Computed values

Sc3CoC4 (space group Immm, no. 71) was studied in PBEsol, where its lattice constant a equals 3.399 Å, its lattice constant b equals 4.288 Å, its lattice constant c equals 11.82 Å, its density equals 4.663 g/cm³ and its mean distance to the nearest neighbour equals 1.860 Å. In the lab, Sc3CoC4 (Immm) shows a = 3.397, b = 4.374, c = 11.997 Å (orthorhombic high-temperature phase, 300 K, synchrotron powder XRD, on the paper's own axes).